Calculated properties

At the r2SCAN meta-GGA level, scheelite-type WBaO₄ (I4₁/a, #88) shows an energy of formation of -2.88 eV per atom. As measured, it has a formation enthalpy of -407.7 kcal/mol, or -2.947 eV/atom (298 K).

At the DFT (PBEsol) level, Sn₇Ru₃ (Im3̄m, #229) shows an energy of formation of -0.23 eV per atom.

At the BEEF-vdW level, monoclinic W₁₈O₄₉ shows an energy of formation of -2.12 eV per atom. In the lab, it shows a formation enthalpy of -13800 kJ/mol (monoclinic).

At the MS2 level, Fe₁₄Y₂B (P4₂/mnm, #136) shows an energy of formation of -0.03 eV per atom.

According to optB88-vdW, Al₂CuO₄ spinel has an energy of formation of -2.54 eV per atom. As measured, it has a formation enthalpy of -1824 kJ/mol (powder, DSC of the reaction with CO).

According to PET-OMat (a learned potential that was trained on PBE), at its own relaxed structure and not DFT's, zincblende AlP has an energy of formation of -0.63 eV per atom. Experimentally, AlP (F-43m) has a formation enthalpy of -167 kJ/mol (zinc blende, 298 K).

According to vdW-DF3-opt2, NaBrO₃ (P2₁3, #198) has an energy of formation of -0.68 eV per atom. Experimentally, it has a formation enthalpy of -334 kJ/mol (298 K).

At the vdW-DF-cx level, D022 VNi3 (I4/mmm) shows an energy of formation of -0.27 eV per atom.

According to PET-OMATPES (a learned potential that was trained on r2SCAN), at its own relaxed structure and not DFT's, antimonselite (Sb₂Se₃) has an energy of formation of -0.29 eV per atom. Experimentally, it has a formation enthalpy of -128 kJ/mol (at 298.15 K, by direct synthesis calorimetry).

At the PBE+D3 level, FeCaSi₂O₆ (C2/c, #15) shows an energy of formation of -2.56 eV per atom. Measurements on it find a formation enthalpy of -2843.4 kJ/mol (hedenbergite, 298.15 K).

At the r2SCAN meta-GGA level, AgAsSe₂ (R3̄m, #166) shows an energy of formation of -0.08 eV per atom. Experimentally, AgAsSe2 (phase not stated) has a formation enthalpy of -54.4 kJ/mol (298 K, EMF).

According to rev-vdW-DF2, tongbaite (Cr₃C₂) has an energy of formation of -0.18 eV per atom. In the lab, Cr3C2 (Pnma) shows a formation enthalpy of -85.4 kJ/mol (298 K).

According to BLYP, VCl₃ (R3̄, #148) (remark: it relaxed far from the starting structure) has an energy of formation of -1.35 eV per atom. In the lab, it shows a formation enthalpy of -580.7 kJ/mol (298 K).

At the rev-vdW-DF2 level, CsScSe₂O₆ (Pnma, #62) shows an energy of formation of -1.86 eV per atom.

At the r2SCAN meta-GGA level, Al₂Li₃ (R3̄m, #166) shows an energy of formation of -0.19 eV per atom.

At the PBE0 level, B20 CoSi (P213) shows an energy of formation of -0.37 eV per atom. In experiments on it, the formation enthalpy is -24 kcal/mol (FeSi type).

According to HSE06+D3, Ba3Ta2Se9 (P21/c) has an energy of formation of -1.48 eV per atom.

At the DFT (PBE) level, Tb3Fe5O12 (Ia-3d) shows an energy of formation of -2.17 eV per atom.

According to HSE06 hybrid DFT, Bi12SiO20 (I23) has an energy of formation of -1.29 eV per atom.

At the r2SCANh level, CrC₆O₆ (Pnma, #62) shows an energy of formation of -0.73 eV per atom.

At the r2SCAN+rVV10 level, CuSe₃Br (Pmna, #53) shows an energy of formation of -0.18 eV per atom.

According to BLYP, CaF₂ (Fm3̄m, #225) has an energy of formation of -4.08 eV per atom. When it is measured, the formation enthalpy is -1215 kJ/mol (fluorite, 298 K).

According to r2SCAN, corrected for spin-orbit coupling, full-Heusler SnHfNi₂ has an energy of formation of -0.47 eV per atom.

At the r2SCAN+U level, chalcocyanite (CuSO₄) shows an energy of formation of -1.33 eV per atom. Measurements on it find a formation enthalpy of -184.2 kcal/mol (chalcocyanite).